Simulation summary

compound & symmetry & method & result & experimental value \\
\hline
ThCoSi & Immm & PBE & volume 19 Å³/atom & - \\
Rb$_{2}$AuAs & Cmcm & r2SCAN & density 5.58 g/cm³; energy above competing phases -49 meV/atom; cohesive energy 2.55 eV/atom & - \\
Cs2LiAuS2 & Cccm & r2SCAN, on the structure from r2SCAN+rVV10, of the electrons alone & refractive index in r2SCAN 2.017; birefringence in r2SCAN 0.352 & - \\
La$_{4}$Mg$_{2}$NiAl$_{3}$ & Immm & r2SCAN & net moment 0.0 μB/atom & - \\
potassium vanadium trioxide & C2/m & HSE06 & calculated least direct gap 4.69 eV & KVO3 (Pbcm): band gap = 3.1 eV (powder, 295 K, diffuse reflectance) \\
aluminium orthophosphate & C2/m & r2SCAN+rVV10 & density 2.35 g/cm³; cohesive energy 5.97 eV/atom & AlPO4 (berlinite, P3121): density = 2.618 g/cm³ (calculated from X-ray cell) \\
NaInSe$_{2}$ & I4/mcm & HSEsol & calculated band gap 2.2 eV & - \\
Li4SrN2 & I41/amd & r2SCAN & net moment 0.0 μB/atom & - \\
CaMg$_{2}$Mn$_{6}$P$_{6}$ & P-3m1 & r2SCAN+rVV10 & energy of formation -0.7 eV/atom & - \\
Fe$_{3}$Sn & Pm-3m & r2SCAN & density 8.49 g/cm³; cohesive energy 4.22 eV/atom; states at Fermi level 0.393 per eV per atom & - \\
Nd$_{3}$GaO$_{6}$ & Cmc2$_{1}$ & HSE06 & energy of formation -3.1 eV/atom & - \\
Cs$_{2}$PbTeO$_{6}$ & Fm-3m & r2SCAN+rVV10 & bulk modulus 85 GPa & - \\